Formula; Symmetry; Functional; Result; experiment
Y3MoO6; R-3; HSE; volume 14.0 Å³ per atom; -
InRuSc2; Fm-3m; r²SCAN; volume 19.0 Å³ per atom; InRuSc2 (P4/mmm): volume 19.23 Å³/atom (293 K, diffraction)
wurtzite ZnS; P63mc; PBEsol, with HSE06's band energies; "percentage of n-type resistivity due to acoustic-phonon scattering, rounded to the nearest 5% 0.00 %; electron momentum relaxation time 52 fs; mobility of electrons along the most favourable axis, calculated with full matrix elements 460 cm²/Vs; magnitude of the Seebeck coefficient at an electron concentration of 10¹⁸ cm⁻³ in that model 240 μV/K; conduction-band density-of-states mass from the HSE06 band structure 0.20 m₀; ab-plane electron mobility μe for tetragonal, trigonal or hexagonal symmetry 430 cm²/Vs"; -
double perovskite TaScSr2O6; P21/c; DD-RSH-CAM with spin-orbit coupling; calculated VBM–CBM gap 6.38 eV; -
CaCu6Ge2; P4/mmm; r²SCAN; magnetic moment per atom 0.00 μB/atom; -
Ir6Ta2B; Fm-3m; r²SCAN; formation energy from the elements -0.57 eV atom⁻¹; -
AuNaTe; P63/mmc; r2SCAN+rVV10; volume 25.7 Å³ per atom; volume 25.54 Å³/atom (diffraction)
Ga3Co4Ge; R3; r²SCAN; "mass density 8.83 g/cm^3; decomposition energy ΔEd (compound minus competing phases) 49 meV atom⁻¹; crystal binding energy relative to isolated atoms 4.01 eV atom⁻¹; DOS(EF) 0.77 per eV per atom"; -
Cu4Dy4K2S9; C2/m; r2SCAN+rVV10; "G 38 GPa; Young's modulus 95 GPa"; -
TiHf2O6; Pbcn; r2SCAN+rVV10; bulk modulus B 135 GPa; -
InNi4Sb; Cmcm; r²SCAN; formation energy from the elements -0.14 eV atom⁻¹; -
Bi3Se4; R-3m; optB88-vdW; magnetic moment per atom 0.00 μB/atom; -
antifluorite Mg2Si; -; Boltzmann equation in r2SCAN; "wave-like tunneling fraction of the lattice thermal conductivity at 300 K from the Boltzmann transport equation with r2SCAN 1.04 %; ratio of maximum to minimum directional lattice thermal conductivity at 300 K from the Boltzmann transport equation with the r2SCAN functional 1.00; κ_lat along the lowest-conductivity axis (T = 300 K, BTE, r²SCAN) 12.44 W/(m·K); r2SCAN BTE mode-averaged phonon linewidth normalized by frequency at 300 K 1.39 %; κl,avg (300 K, phonon BTE, r2SCAN) 12.44 W/(m·K); r2SCAN orientationally averaged lattice thermal conductivity κ_lat for 20 nm grains at 300 K 5.32 W/(m·K)"; thermal conductivity 7.9 W/(m K) (298 K, lattice part)
TbAu2TlAs2; P-3m1; Meep, on r2SCAN; "polarization contrast ratio of the wire grid at a wavelength of 365 nm 26.9 dB; wire grid polariser transmission at 365 nm 65 %"; -
shandite Rh3Sn2S2; R-3m; LDA; volume 16.9 Å³ per atom; -
Cu2GaAlO4; P-3m1; a thermal average over PBEsol's bands (fitted to HSE06's); conductivity effective mass of holes from the HSE06 band structure 2.365 m₀; -